DFT results

Measurements on unstrained MoB2 (hexagonal, P6/mmm) find a band gap of 0 eV (metallic, no gap). We ran DFT (r2SCAN) on MoB2 [P6/mmm] (on the lattice of VB2) and found that its calculated band gap is 0.0 eV. In experiments on TlBiS2 (R-3m) at ambient pressure, the bulk modulus is 37.6 GPa. We ran PET-OMAD-S (machine-learned potential) on TlBiS2 [R-3m, No. 166] (at 2 gigapascals) and found that its bulk modulus is 51 GPa. Measurements on Li2S (Fm-3m) find a density of 1.66 g/cm³ (given as specific gravity). When antifluorite Li2S [Fm-3m, No. 225] is calculated with DFT (PBEsol), the density is 1.652 g/cm³ and the mean distance to the nearest neighbour is 2.466 Å. Measurements on unstrained Li3Sb (Fm-3m) find a volume of 17.75 Å³/atom (diffraction). We ran DFT (PBEsol) on Li3Sb [Fm-3m, No. 225] (uniaxially strained by +1.6% along [110]) and found that its volume is 17 Å³/atom. We ran DFT (PBEsol) on ordered In0.5Al0.5N [P3m1, No. 156] ((10-10)-plane biaxial strain: -1.2%) and found that its volume is 13 Å³/atom. When TaRhCoAl [P4mm, No. 99] is calculated with DFT (PBE), the density of states within about 0.2 eV of the Fermi level is 0.667 states/eV per atom, the mean Fermi velocity is 4.078 10⁵ m/s, the Drude plasma energy (mean over directions) is 5.154 eV, the Drude plasma energy (in the basal plane) is 5.055 eV, the Drude plasma energy (along c) is 5.348 eV and the resistivity times mean free path, ρλ (mean over directions) is 9.266 10⁻¹⁶ Ω m². Experimentally, unstrained NaCl (halite, Fm-3m) has a density of 2.16 g/cm³ (298 K). When NaCl (uniaxially strained by +1.6% along [110]) is calculated with DFT (PBEsol), the density is 2.202 g/cm³, the mean distance to the nearest neighbour is 2.792 Å, the shortest distance from Cl to its first shell of neighbours is 2.792 Å, the longest distance from Cl to its first shell of neighbours is 2.810 Å and the mean transverse strain is -0.449 %. When BaCO3 [R3m] (+3% uniaxial strain along [0001]) is calculated with GW (G0W0 from PBE), the calculated band gap is 6.9 eV. When ordered K0.5Na1.5O [Pn-3m, No. 224] is calculated with DFT (PBEsol), the bulk modulus is 42 GPa. We ran PET-OMAD-S (machine-learned potential) on TaW2 [I4/mmm] and found that its bulk modulus is 251 GPa. Experiment gives unstrained LiZnP (F-43m) a volume of 16.08 Å³/atom (diffraction). When LiZnP [F-43m, No. 216] (uniaxially strained by -1% along [001]) is calculated with rev-vdW-DF2, the volume is 16 Å³/atom. When Hf2VN3 [P-3m1, No. 164] is calculated with DFT (PBEsol) (remark: doubtful), the elastic constant C33 is 468.4 GPa, the elastic constant C44 is 216.6 GPa, the Poisson's ratio (Hill average) is 0.254, the longitudinal speed of sound in a polycrystal is 6.604 km/s, the transverse speed of sound in a polycrystal is 3.795 km/s and the elastic Debye temperature is 574.6 K. Experiment gives unstrained BaS (NaCl structure, Fm-3m) a smallest direct gap of 3.94 eV (2 K, at X). We ran revPBE on rock-salt BaS ((111)-plane biaxial strain: +0.75%) and found that its calculated smallest direct gap is 2.493 eV. When cristobalite-type BPO4 [I-4, No. 82] ((001)-plane biaxial strain: +1.5%) is calculated with HSE06@PBE, the calculated smallest direct gap is 9.641 eV. We ran RPBE on NiSn2 [P-3m1, No. 164] and found that its density of states within about 0.2 eV of the Fermi level is 0.469 states/eV per atom and its mean Fermi velocity is 8.451 10⁵ m/s. When alpha-NiS [P63/mmc] is calculated with DFT (PBEsol), the phonon-limited resistivity at 300 K is 41 μΩ cm. As measured, YAu2 (I4/mmm) has a = 3.691, c = 8.959 Å (MoSi2 type). When YAu2 [I4/mmm, No. 139] is calculated with DFT (PBEsol), the density is 13.26 g/cm³, the mean distance to the nearest neighbour is 2.971 Å, the lattice constant a is 3.681 Å, the lattice constant c is 8.928 Å and the mean distance from the Y site to its 10 nearest neighbours is 2.993 Å. We ran DFT (PBEsol) on ZrWN [P4/nmm, No. 129] (remark: without LO-TO splitting) and found that its top optical phonon is 451 cm-1. When AlSb (F-43m) is measured, the smallest direct gap is 2.3 eV (300 K). When AlSb [F-43m] is calculated with hybrid DFT (HSE06), the calculated smallest direct gap is 2.261 eV. We ran r2SCANh on HfSiC2 [R3m, No. 160] and found that its calculated band gap is 2.1 eV. We ran DFT (PBEsol) on NbTi3N4 [P4/mmm] and found that its lowest optical phonon at the zone centre (negative if imaginary) is 152.4 cm⁻¹. Experiment gives CdTe (F-43m) a volume of 34.01 Å³/atom (diffraction). We ran DFT (PBEsol) on CdTe and found that its volume is 34 Å³/atom. We ran DFT (PBEsol) on LiMg7 [P-6m2, No. 187] and found that its density of states within about 0.4 eV of the Fermi level is 0.375 states/eV per atom and its highest zone-centre vibration of the computed cell is 290.3 cm⁻¹. When Ti2CN [P-6m2, No. 187] is calculated with optB88-vdW, the calculated band gap is 0.0 eV. When Na2In [I4/mcm, No. 140] is calculated with DFT (r2SCAN), the Drude plasma energy (mean over directions) is 5.558 eV, the Drude plasma energy (in the basal plane) is 3.564 eV, the Drude plasma energy (along c) is 8.202 eV, the resistivity times mean free path, ρλ (mean over directions) is 16.33 10⁻¹⁶ Ω m², the resistivity times mean free path, ρλ (in the basal plane) is 32.98 10⁻¹⁶ Ω m² and the resistivity times mean free path, ρλ (along c) is 8.124 10⁻¹⁶ Ω m². When ordered Cd0.5Zn0.5S [P-4m2, No. 115] (at 1 gigapascals) is calculated with PBEsol+D3(BJ)+SOC, the mean electron mass is 0.14 m_e. We ran DFT-LDA on Ba [Im-3m, No. 229] (uniaxially strained by +1.2% along [111]) and found that its resistivity times mean free path, ρλ (in the basal plane) is 21.31 10⁻¹⁶ Ω m², its resistivity times mean free path, ρλ (along c) is 21.57 10⁻¹⁶ Ω m², its energy relative to the unstrained cell is 0.858 meV/atom and its uniaxial stress, positive in tension is 0.439 GPa. Measurements on unstrained Pt (fc cubic, Fm-3m) find a density of 21.5 g/cm³ (293 K). We ran DFT (PBEsol) on Pt ((001)-plane biaxial strain: -1.5%) and found that its density is 21.74 g/cm³, its mean distance to the nearest neighbour is 2.729 Å, its shortest distance from Pt to its first shell of neighbours is 2.729 Å, its longest distance from Pt to its first shell of neighbours is 2.780 Å and its strain normal to the (001) plane is 2.162 %. In the lab, CuI (F-43m) shows a formation enthalpy of -67.9 kJ/mol, or -0.352 eV/atom (298.15 K). When wurtzite CuI is calculated with PET-OMAD-S (machine-learned potential), the energy of formation is -0.2 eV/atom. We ran DFT (PBEsol) on zinc-blende AlP [F-43m, No. 216] ((001)-plane biaxial strain: -1.5%) and found that its mean electron mass is 0.32 m_e. We ran r2SCAN+rVV10 on cubic SrF2 [Fm-3m, No. 225] and found that its calculated smallest direct gap is 7.591 eV. Experimentally, unstrained BP (zincblende, F-43m) has an electron mass of 0.67 m_e (300 K). We ran DFT (PBEsol) on wurtzite BP [P63mc] (+2.4% biaxial strain in the (11-20) plane, other dimensions held) and found that its mean electron mass is 0.35 m_e.